1. Mn3FeRh2 intermetallic (No. 123): r2SCAN (remark: without LO-TO splitting) ω_max(Γ) 258 cm^-1
2. AgInSe2O8 (C2/m): HSE06 calculated smallest valence-to-conduction band gap at the same k-point 3.216 eV
3. Hf2ZrSSe5 (No. 8), +2% biaxial strain parallel to (001): HSE06+D3 calculated band gap 1.41 eV
4. VRh intermetallic (No. 10), +1% biaxial strain parallel to (001): PBEsol (remark: without LO-TO splitting) ω_max(Γ) 295 cm^-1
5. zinc titanium oxide (ZnTiO3) (No. 2), +2% equibiaxial strain in (001), other strain components zero: HSE06 calculated band gap 4.95 eV [experiment: unstrained ZnTiO3 (R-3): band gap = 3.1 eV]
6. lutetium zirconium oxide (Lu2ZrO5) (No. 15): r²SCAN+rVV10 ΔE_f -3.82 eV per atom
7. InGa2B2P5 (No. 160): r2SCAN frequency of the lowest Γ-point optical mode (negative values denote imaginary frequencies) 53.30 cm^-1
8. HgBe4S5 (I-4m2), -3% uniaxial strain along [110]: r2SCAN mean transverse normal strain 0.958 %
9. Ta4Co3 intermetallic (No. 191): EAM (force field) average volume per atom 15.0 Å³/atom
10. barium strontium bismuth oxide (Ba2Sr2Bi2O) (No. 139): PBEsol incompressibility 38 GPa
11. AgSbSn2 (No. 123): PET-MAD-S 1.6 (machine-learned potential) (remark: doubtful: it relaxed to a cell whose proportions differ from the given one's by over 8%) frequency of the lowest Γ-point optical mode (negative values denote imaginary frequencies) -45.22 cm^-1
12. CdHg2ZnS4 (Cm), -1% uniaxial strain along [100]: PBEsol (remark: without LO-TO splitting) ω_max(Γ) 314 cm^-1
13. tetragonal SiS2 (I-42d): RPA@r²SCAN ΔE_f -0.86 eV per atom [experiment: SiS2 (Ibam): formation enthalpy = -250.6 kJ/mol (298 K)]
14. MnRu2Sb (R-3m): HSE06 average volume per atom 14.9 Å³/atom
15. Li5Pt (P-62m): vdW-DF3-opt2 elastic stiffness constant C33 77.76 GPa, elastic stiffness constant C44 13.34 GPa, Poisson's ratio ν_H in the Hill approximation 0.321, v_L (polycrystal) 3.499 km/s, aggregate shear-wave velocity V_S 1.795 km/s, Debye temperature (elastic) 242.6 K
16. VPt3 intermetallic (No. 221), +2% strain along the [111] axis, no transverse cell relaxation: PET-OMat-S (machine-learned potential) (remark: without LO-TO splitting) ω_max(Γ) 170 cm^-1
17. NiAs-type BaO, -3% equibiaxial strain in (11-20), other strain components zero: HSE06 (remark: without LO-TO splitting) ω_max(Γ) 467 cm^-1 [experiment: unstrained BaO (Fm-3m): highest zone-centre phonon = 146 cm⁻¹ (infrared TO mode)]
18. LaLu2NO2 (P-3m1): LDA DOS within ~0.2 eV of E_F 0.209 states/eV per atom
19. Bi2AsN (P4/mmm): PET-OMat-S (machine-learned potential) ΔE_f 0.70 eV per atom
20. NbTe2Br2 (No. 2), +4.5% equibiaxial strain in (001), other strain components zero: rVV10 energy relative to the unstrained structure 32.56 meV atom⁻¹, ⟨σ_∥⟩ (tension positive) 3.446 GPa
21. Sr2H2O2ClBr (P3m1): AM05 average volume per atom 19.2 Å³/atom
22. Zn4SeS3F4 (P1): r2SCAN highest Gamma-point phonon wavenumber of the calculated cell 520.9 cm^-1, excess enthalpy over a mechanical mixture of C2 ZnSeF and C2 ZnSF 1.981 meV atom⁻¹
23. AuAsTe4 (No. 12), pressurized to 3 GPa: PBEsol (remark: without LO-TO splitting) ω_max(Γ) 169 cm^-1
24. Ca3SiO (Imma): N12-SX calculated band gap 0.47 eV [experiment: band gap = 0.87 eV (powder, diffuse reflectance)]